Crystal  Symmetry  Case  Method  Remark  Result  measured
Ti2Cu3  I4/mmm  -  DFT-r2SCAN  doubtful  volume 13.6 A^3/atom  volume 13.77 Å³/atom (diffraction)
Ni2Pt2CoMn  P2/m, #10  -  DFT-r2SCAN  -  volume 12.9 A^3/atom  -
Mo8Nb2Ta  C2/m, #12  +2% biaxial (001) strain at constant perpendicular cell length  HISS+SOC  -  density of states within about 0.4 eV of the Fermi energy 0.386 states/eV per atom  -
α-Bi2O3  P21/c, #14  uniaxial [100] strain of +2%, laterally clamped  DFT-HSE06  -  calculated direct gap Eg,dir 3.598 eV  unstrained Bi2O3 (β, tetragonal, P-421c): band gap 2.58 eV
Na2PbI4  Imma  -  DFT-HSE06  -  formation energy per atom -1.14 eV atom⁻¹  -
Sn3TiS2Se4Te2  P3m1, #156  -  HSE12s  -  calculated E_gap 0.00 eV  -
SiH3Cl  Cmc21, #36  -  r2SCAN+rVV10  doubtful  mh* (harmonic average over directions) 1.798 mₑ  -
Co2RuV  P4/mmm, #123  -  TM  -  volume 11.6 A^3/atom  -
L12 Ni3Sn  Pm-3m  +0.5% biaxial strain in the (001) plane  OFR2  doubtful: the average over energy may be far from the value at the Fermi level itself, and can even change the other way  density of states within about 0.2 eV of the Fermi energy 0.688 states/eV per atom  -
ReNb3S8  P-6m2, #187  -  r2SCAN+D3(BJ)  -  formation energy per atom -1.06 eV atom⁻¹  -
NbSe2  P63/mmc  -  r2SCAN+D3(BJ)  -  volume 21.7 A^3/atom  NbSe2 (P-6m2): volume 21.56 Å³/atom (diffraction)
NbNaO3  Pm-3m, #221  -  SCAN0  -  calculated E_gap 4.07 eV  optical gap 3.29 eV (cubic, powder, polymerised gel synthesis, UV-visible absorption)
In3PAs2  Pm, #6  50% unlike-species pairs, Pm ordering  PET-OMat-S (machine-learned potential)  -  relative energy taking the Pm atomic ordering with 44% unlike-species pairs as zero 0.767 meV atom⁻¹  -
Fe3CoPtNi7  Pmmm  -  DFT-PBEsol  -  K0 227 GPa  -
Mn4NbSc3  Pmmm, #47  -  MACE-MPA-0 (machine-learned potential)  -  shear modulus (VRH average) 45.28 GPa; polycrystalline Young's modulus (Hill) 107.8 GPa; Poisson's ratio (Voigt–Reuss–Hill average) 0.190; longitudinal wave velocity of the polycrystalline aggregate 4.557 km/s; isotropic aggregate VS 2.820 km/s; ΘD (elastic) 365.1 K  -
NiTa5  P63/mmc, #194  -  DFT-PBEsol  -  density of states within about 0.4 eV of the Fermi energy 0.916 states/eV per atom  -
AuRbH2S2  Pm, #6  -  rev-vdW-DF2  -  volume 21.1 A^3/atom  -
Hf3CdC2  P63/mmc  -  DFT-PBEsol  -  volume 15.5 A^3/atom  -
W7Hf2  P-3m1, #164  -  optPBE-vdW  -  volume 17.1 A^3/atom  -
Pt3ZrSr2Sb4  P-4m2, #115  -2.4% biaxial strain parallel to (001)  DFT-r2SCAN  -  lattice parameter a 4.503 Å; lattice parameter c 11.78 Å; density 9.306 g/cc; average nearest-neighbor distance 2.864 Å; shortest Pt–X distance (X in the first shell) 2.672 Å; maximum first-shell Pt–neighbour separation r_max 2.829 Å  -
Sn3TaSe8  P-3m1, #164  -  rev-vdW-DF2  -  calculated E_gap 0.00 eV  -
Y2BiSe  Fd-3m  -  PET-OMat-S (machine-learned potential)  without LO-TO splitting  highest-frequency Γ mode without LO–TO splitting 172 cm⁻¹  -
Na2CuSbS4  Pmm2  -  DFT-PBEsol  doubtful: it relaxed to a cell whose proportions differ from the given one's by over 8%  net spin moment 0.08 μB/atom  -
Na3BrI2  Cm, #8  P1 site ordering  DFT (LDA)  doubtful  mh* (harmonic average over directions) 1.314 mₑ  -
ordered Hf0.8Zr0.2Ag  P4/mmm, #123  -  PET-OMat-S (machine-learned potential)  -  minimum optical phonon frequency ω_min at the Γ point (imaginary modes negative) 33.87 cm⁻¹  -
PbBi2FeO6  R3, #146  100% unlike-species pairs, R3 ordering  DFT-HSE06  -  net spin moment 0.40 μB/atom  -
AgNiB2F8  P-3m1, #164  -  SevenNet-l3i5 (machine-learned potential)  -  volume 14.5 A^3/atom  -
CuK5As2  R-3m, #166  -  DFT-PBEsol  without LO-TO splitting  highest-frequency Γ mode without LO–TO splitting 269 cm⁻¹  -
LaFe2Si2N  Cmmm  -  MACE-MPA-0 (machine-learned potential)  not the ground state; doubtful  shear modulus (VRH average) 84.81 GPa; polycrystalline Young's modulus (Hill) 212.4 GPa; highest Gamma-point phonon wavenumber of the calculated cell 331.1 cm⁻¹; Poisson's ratio (Voigt–Reuss–Hill average) 0.252; longitudinal wave velocity of the polycrystalline aggregate 6.361 km/s; isotropic aggregate VS 3.663 km/s  -
VMo2S4  C2/m  +2.4% uniaxial strain along [001], other dimensions held  DFT-r2SCAN  -  density of states within about 0.2 eV of the Fermi energy 0.325 states/eV per atom; spin polarization near EF 32.92 %; maximum local spin moment 1.965 μB  -
Sn3AuBa  I4mm, #107  -3% biaxial (001) strain at constant perpendicular cell length  MVS  -  density of states within about 0.2 eV of the Fermi energy 0.180 states/eV per atom  -
Sn2CrO6  P42/mnm, #136  uniaxial strain ∥ [110]: -1.6%  DFT-r2SCAN  -  average transverse strain 0.266 %  -